## MgIn$_4$ON$_4$ (Imm2)
r²SCAN+rVV10 results
bulk modulus: 136 GPa

## La2TiO5 (Pnma)
r²SCAN+U results
volume: 15.5 Å³/atom
observed: volume 15.46 Å³/atom (293 K, diffraction)

## MgUHf22O24N16 (P1)
r²SCANh results
energy of formation: -2.94 eV/atom

## MnFe$_2$Ge$_2$ (Pmma)
r²SCAN results
volume: 14.1 Å³/atom

## YZrRe$_4$ (P6$_3$mc)
r²SCAN results
density: 14.26 g/cm³
energy above competing phases: 13 meV/atom
cohesive energy: 6.97 eV/atom
states at Fermi level: 0.87 per eV per atom

## LuTi2N2 (Immm), (011) surface
GGA-PBEsol results
surface energy: 2.24 J/m2

## La$_2$OSeF$_2$ (P6$_3$/m)
r²SCAN results
calculated band gap: 2.98 eV

## Cu$_3$Ti$_2$Ta$_2$O$_{12}$ (Pn-3), (100) slab
r²SCAN+U results
surface energy: 1.19 J/m2

## Sr$_2$HfO$_4$ (P4$_2$/ncm)
r²SCAN results
energy of formation: -3.45 eV/atom

## Sc$_2$MgC (P4/nmm)
r²SCAN results
calculated band gap: 0.00 eV

## hexagonal Pd$_2$Ge (P-62m)
r²SCAN results
net moment: 0.00 μB/atom

## ordered In$_{0.875}$Al$_{0.125}$P (F-43m), (331) slab
r²SCAN+rVV10 results
remark: may be polar
surface energy: 1.06 J/m2

## Sr$_5$Cr$_2$O$_7$ (Immm)
r²SCAN results
net moment: 0.00 μB/atom

## TiTaS$_4$ (Cc)
rev-vdW-DF2 results
volume: 19.6 Å³/atom

## Ag16RhB15O32 (P1)
r²SCANh results
calculated least direct gap: 1.55 eV
density: 4.53 g/cm³

## As1 Ba35 Gd1 Ge15 O4 (Pm, no. 6)
r²SCAN results
remark: the magnetic order is undecided
largest atomic moment: 7.27 μB
magnetisation: 0.05 T
size of the spin polarisation at Fermi level: 93 %
lead of parallel spins over the best other order: 0.0 meV per magnetic atom

## Ta3Pd6Hg2 (Immm), (001) surface
r²SCAN+rVV10 results
work function: 4.28 eV

## rock-salt BaTe
r²SCAN+rVV10 results
energy above competing phases: -314 meV/atom

## Li$_2$GeO$_3$ (C2/c)
GGA-PBEsol results
shear modulus: 83 GPa
Young's modulus: 201 GPa

## ordered Ge$_{0.125}$Si$_{0.875}$ (R-3m)
HSE results
calculated band gap: 1.08 eV

## Zr$_3$Si$_2$ (P4/mbm)
LDA results
bulk modulus: 149 GPa

## Tb$_3$AsSe$_3$ (I4$_1$32)
r²SCAN+rVV10 results
energy of formation: -2.08 eV/atom

## WRh (Pnma)
r²SCAN results
root-mean-square Fermi velocity: 3.88 10⁵ m/s
plasma frequency along a: 3.97 eV
plasma frequency along b: 4.84 eV
plasma frequency along c: 4.14 eV

## Sc2HgB3 (R-3m)
r²SCAN results
net moment: 0.00 μB/atom